Computed values

1. tetragonal Pt4CoAl5 in P4/mmm: HSE06 magnetic moment 0.12 μB per atom
2. rhombohedral AgPO3 in R-3: PBEsol (remark: without LO-TO splitting) maximum zone-center phonon frequency (no LO-TO splitting) 864 1/cm
3. rhombohedral Hf2In2C in R-3m: PET-MAD-S 1.6 (machine-learned potential) ΔHf -0.67 eV/atom
4. tetragonal Nb8Si in I4/mmm: HSE06 calculated energy gap 0.00 eV
5. rhombohedral VPd2Au in R-3m: rev-vdW-DF2 density of states within about 0.2 eV of the Fermi energy 0.922 states/eV per atom, average electron speed at the Fermi level 4.027 10⁵ m/s
6. LaMnSbO6 in P312, at 9 GPa: PBEsol cell parameter a 5.062 Å, cell parameter along the c axis 5.017 Å, crystallographic density Dx 6.138 g/cm^3, average nearest-neighbor distance 1.944 Å, shortest bond length from Mn to its first coordination sphere 1.879 Å, longest Mn bond length in the first coordination shell 1.879 Å
7. trigonal YFe2O6 in P-31m: PBEsol cell parameter a 4.846 Å, cell parameter along the c axis 4.829 Å, crystallographic density Dx 5.014 g/cm^3, average nearest-neighbor distance 1.892 Å
8. HfMnCoRh in F-43m: LAK (remark: doubtful: it includes the strain energy of another functional's geometry) ΔHf -0.57 eV/atom
9. rhombohedral Tl4SnSe8 in R3m: PBEsol ΔHf -0.13 eV/atom
10. rocksalt PuSb, +0.75% equibiaxial strain in (001): LDA density of states within about 0.2 eV of the Fermi energy 4.658 states/eV per atom, average electron speed at the Fermi level 0.606 10⁵ m/s, degree of spin polarisation around EF 97.54 %, largest local spin magnetic moment μ_spin 4.792 Bohr magnetons, total energy per atom referenced to zero strain 2.168 meV/atom, average in-plane stress (tensile positive) 1.443 GPa [expt.: unstrained PuSb (Fm-3m): ordered moment 0.63 μB (for Pu)]
11. trigonal CaBi2O6 in P-31m, +1% equibiaxial strain in (10-10): r2SCAN volume per atom 15.0 Å3/atom
12. orthorhombic TaNbN2 in Imm2, +0.8% equibiaxial strain in (001): r2SCAN cell parameter a 2.970 Å, lattice parameter b 5.812 Å, cell parameter along the c axis 5.081 Å, crystallographic density Dx 11.43 g/cm^3, average nearest-neighbor distance 2.232 Å, shortest bond length from N to its first coordination sphere 2.231 Å
13. tetragonal TiMoCo3Pt3 in P-4m2: PBEsol+SOC density of states within about 0.2 eV of the Fermi energy 0.961 states/eV per atom, largest local spin magnetic moment μ_spin 1.344 Bohr magnetons, highest atom-resolved orbital moment mL in absolute value 0.086 Bohr magnetons
14. monoclinic Rb4Te3Se in Pm, +1.5% equibiaxial strain in (001): HSE06 calculated energy gap 1.73 eV
15. monoclinic Pb2CdSnSe2S2 in Pm: PET-MAD-S 1.6 (machine-learned potential) volume per atom 25.9 Å3/atom
16. CrCo7 in P4/mmm: PET-OMat-S (machine-learned potential) ΔHf 0.05 eV/atom
17. hexagonal Ba2PdNiSb2 in P-6m2, +1.2% equibiaxial strain in (0001): r2SCAN magnetic moment 0.09 μB per atom
18. tetragonal V3Cr5 in P4/mmm: LAK calculated energy gap 0.00 eV
19. trigonal PbBPO5 in P3_121, external pressure of 1.5 GPa: MS-B86bl volume per atom 12.1 Å3/atom [expt.: PbBPO5 (P3121) at ambient pressure: volume 11.55 Å³/atom (diffraction)]
20. tetragonal CHN: LDA (remark: without LO-TO splitting) maximum zone-center phonon frequency (no LO-TO splitting) 2878 1/cm
21. Au4In3Sb in I4/mmm: PET-OMat-S (machine-learned potential) (remark: without LO-TO splitting) maximum zone-center phonon frequency (no LO-TO splitting) 120 1/cm
22. orthorhombic Os5Ir in Amm2: PET-OMat-S (machine-learned potential) B0 373 GPa
23. monoclinic Sr2CrNbO6 in C2/m, moments aligned ferromagnetically: HSE06 largest local spin magnetic moment μ_spin 2.784 Bohr magnetons
24. trigonal Li2TeCl6 in P-31m: HSE06+BSE ground-state direct-exciton binding energy 0.643 eV, EX (lowest bright state) 2.934 eV, BSE refractive index at 589 nm 2.250
25. orthorhombic VW3Se8 in Imm2: r2SCAN+rVV10 (remark: doubtful: it includes the strain energy of another functional's geometry) ΔHf -0.64 eV/atom
26. monoclinic C5H5FBrN in P2_1/m: rVV10 volume per atom 12.1 Å3/atom
27. monoclinic Ga2SSe2 in Cc: r2SCAN harmonic mean of the directional hole effective masses 0.607 mₑ, G_VRH 23.83 GPa, Hill-averaged Young's modulus 58.15 GPa, polycrystalline Poisson's ratio ν (Hill average) 0.220, longitudinal sound speed in the polycrystalline material 3.843 km/s
28. orthorhombic TiMoPtSi3 in Amm2: RPA@r2SCAN (remark: doubtful: it includes the strain energy of another functional's geometry) ΔHf -0.33 eV/atom
29. orthorhombic C8H10 in Pbca, -1.5% equibiaxial strain in (100): HSE06+D3 (remark: doubtful: two programs disagree under rVV10) cell parameter along the c axis 6.861 Å [expt.: C8H10 (Pbca): a = 5.953, b = 16.743, c = 7.059 Å (150 K, diffraction, on the paper's own axes)]
30. trigonal Ti4PtSe10 in P-3m1: MGGAC (remark: doubtful: the gap is so narrow that the bands may be crossed or inverted) calculated lowest direct bandgap 0.457 eV
31. SrTe3 in P-421m: HSE06 C33 59.62 GPa, C44 16.57 GPa, polycrystalline Poisson's ratio ν (Hill average) 0.246, longitudinal sound speed in the polycrystalline material 3.048 km/s, shear sound speed (polycrystalline) 1.769 km/s, Debye temperature (elastic) 181.9 K
32. C6H6In2F2O4 in P-1, at 1 GPa: r2SCAN+D3(BJ) (remark: doubtful) harmonic mean of the directional hole effective masses 1.455 mₑ